CuSrN (space group Pnma, No. 62) was studied in HSE06, where its calculated band gap equals 1.14 eV.
Within r2SCAN+rVV10, Lu3Se2S2 (space group C2/m) is found to have a magnetic moment of 0.00 μB per atom.
Cr<sub>4</sub>GaS<sub>8</sub> (space group F-43m, No. 216) was studied in r2SCAN, where its depth of absorption at 30.4 nm by TDDFT equals 104.2 nm, its depth of absorption at 58.4 nm by TDDFT equals 11.7 nm, its reflectance at 30.4 nm by TDDFT equals 0.17 % and its reflectance at 58.4 nm by TDDFT equals 17.1 %.
Within r2SCAN, Ti3VN4 (space group Pm-3m) is found to have a shear modulus of 202 GPa and a Young's modulus of 492 GPa.
Sr5P8 (space group C2/m) was studied in r2SCAN+rVV10, where its lattice thermal conductivity along a at 300 K by the Boltzmann equation in r2SCAN equals 3.06 W/(m K), its lattice thermal conductivity along b at 300 K by the Boltzmann equation in r2SCAN equals 3.09 W/(m K), its lattice thermal conductivity along c at 300 K by the Boltzmann equation in r2SCAN equals 3.34 W/(m K), its free path beyond which half of the heat is carried at 300 K by the Boltzmann equation in r2SCAN equals 34.1 nm, its mean lattice thermal conductivity with one isotope of each element at 300 K by the Boltzmann equation in r2SCAN equals 3.19 W/(m K) and its share of the heat-carrying phonons' scattering that is by four-phonon collisions at 300 K by the Boltzmann equation in r2SCAN equals 8.2 %.
Within r2SCAN+rVV10, DyICl<sub>2</sub> (space group Cmcm, No. 63) is found to have a shear modulus of 16 GPa and a Young's modulus of 40 GPa.
Within the Boltzmann equation for a metal (r2SCAN, scaled by Ziman's formula, with PBEsol's spin-orbit correction), Zn<sub>4</sub>OsSc<sub>5</sub> (space group P4/mmm, No. 123) is found to have a phonon-limited resistivity at 77 K by Ziman's formula in r2SCAN, with any correction for spin-orbit coupling of 4.09 μΩ cm.
The (0001) face of ZnGeTeO<sub>6</sub> (space group P312, No. 149) was studied in r2SCAN, where its ionization energy equals 7.90 eV.
IrSnCa<sub>2</sub>O<sub>6</sub> (space group P2<sub>1</sub>/c, No. 14) was studied in r2SCAN, where its calculated band gap equals 0.38 eV.
B33 NiZr (space group Cmcm, No. 63) was studied in r2SCAN, where its formation energy equals -0.46 eV per atom. In the lab, NiZr (Cmcm) shows a formation enthalpy of -97.1 kJ/mol (powder, calorimetry).
Within PBEsol, Hf<sub>4</sub>SiN<sub>3</sub> (space group P6<sub>3</sub>/mmc, No. 194) (wavelength: 532, thickness: 10) is found to have a yellowness b* of 1, a chroma C* of 1, a share of sunlight that a flat surface absorbs of 32 %, a transmittance of daylight through a film 10 nm thick of 21 %, a width of the hyperbolic range of photon energy of 0.00 eV and a contrast of the reflectance between polarisations at 532 nm of 10 points.
Within HSE06, Y<sub>2</sub>CTe (space group P6<sub>3</sub>/mmc, No. 194) (temperature: 300) is found to have a share of the heat-carrying phonons' scattering that is by four-phonon collisions at 300 K by the Boltzmann equation in HSE06 of 6.8 % and a free path beyond which half of the heat is carried at 300 K by the Boltzmann equation in HSE06 of 16.0 nm.
Within r2SCAN, Ga<sub>3</sub>Fe<sub>3</sub>Mn<sub>2</sub> (space group Pmmm, No. 47) is found to have a density of 7.80 g/cm³, an energy above competing phases of 47 meV/atom, a cohesive energy of 3.76 eV/atom and a states at Fermi level of 0.51 per eV per atom.
Within r2SCAN, L10 PdFe (space group P4/mmm, No. 123) is found to have a volume of 13.7 Å³ per atom.
Within r2SCAN, YB2C2 (space group P4/mbm) is found to have a shear modulus of 131 GPa and a Young's modulus of 318 GPa. Experimentally, it has a shear modulus of 87 GPa (polycrystal) and a Young's modulus of 207 GPa (polycrystal).
Within r2SCAN, ZrHf<sub>3</sub>N<sub>2</sub> (space group Pm, No. 6) is found to have a volume of 15.5 Å³ per atom.
Within Meep, on r2SCAN, GdCaO<sub>2</sub> (space group R-3m, No. 166) is found to have a wire-grid extinction ratio at 365 nm of 0.2 dB and a wire-grid transmittance at 365 nm of 63 %.
Within r2SCAN, Ni<sub>3</sub>LaSi<sub>2</sub> (space group Imma, No. 74) is found to have a formation energy of -0.64 eV per atom.
Within r2SCAN, NiGd<sub>6</sub>Te<sub>2</sub> (space group P-62m, No. 189) is found to have a density of 8.44 g/cm³, an energy above competing phases of -2 meV/atom, a cohesive energy of 4.50 eV/atom and a states at Fermi level of 0.67 per eV per atom.
Sc3GeS2 (space group Immm) was studied in r2SCAN, where its density equals 3.98 g/cm³, its energy above competing phases equals -12 meV/atom and its states at Fermi level equals 0.29 per eV per atom.
Y5Sb4Te (space group Immm) was studied in r2SCAN+rVV10, where its bulk modulus equals 66 GPa.
Within r2SCAN, the (0001) face of Zr<sub>3</sub>HfN<sub>2</sub> (space group P-3m1, No. 164) is found to have a work function of 4.36 eV.
Within r2SCAN, the (131) face of Mg<sub>2</sub>Na<sub>3</sub>SbS<sub>6</sub> (space group C2/m, No. 12) is found to have a surface energy of 0.38 J/m².
Ag<sub>2</sub>PrSi<sub>2</sub> (space group I4/mmm, No. 139) was studied in anisotropic Eliashberg theory in r2SCAN, where its superconducting temperature by anisotropic Eliashberg theory in r2SCAN, with any correction for spin-orbit coupling equals 0.0 K.